We ran WC on cubic perovskite SrRuO3 and found that its mean atomic volume is 12 Å^3/atom. In the lab, SrRuO3 (Pnma) shows a volume of 12.08 Å³/atom (diffraction).
When VTi3Si4 (space group Pmmm) (biaxially strained by +1% in the (001) plane) is calculated with MACE-MPA-0 (machine-learned potential), the mean atomic volume is 14 Å^3/atom.
We ran PBEsol on NiGa4 (space group I4/mmm) and found that its mean atomic volume is 16 Å^3/atom.
We ran PBEsol on LaAlO3 (space group I4/mcm) and found that its mean atomic volume is 11 Å^3/atom. In the lab, LaAlO3 (Pm-3m) shows a volume of 11.11 Å³/atom (diffraction).
We ran LAK on SnGeSe4 (space group Cmmm) and found that its mean atomic volume is 27 Å^3/atom.
We ran PBE on Sr2HfSnO6 (space group C2/m) (at 8 GPa) and found that its mean atomic volume is 13 Å^3/atom.
When Al6PAs4Sb (space group R3) is calculated with PET-OMAD-S (machine-learned potential), the mean atomic volume is 23 Å^3/atom.
When high-temperature clinoenstatite (MgSiO3) (space group C2/c) is calculated with LDA, the mean atomic volume is 10 Å^3/atom. Experiment gives MgSiO3 (Pbca) a volume of 10.39 Å³/atom (diffraction).
We ran SCAN on Ru6Ge2Si (space group P-6) and found that its mean atomic volume is 14 Å^3/atom.
When Co2AlO4 (space group Imma) is calculated with PBEsol (remark: not the ground state; doubtful), the mean atomic volume is 9 Å^3/atom.
When NiPdGe (space group P4/nmm) is calculated with PBEsol, the mean atomic volume is 13 Å^3/atom.
We ran MACE-MPA-0+D3(BJ) (machine-learned potential) on K2NaAlF6 (space group Fm-3m) and found that its mean atomic volume is 14 Å^3/atom. Experimentally, K2NaAlF6 (Fm-3m) has a volume of 13.36 Å³/atom (diffraction).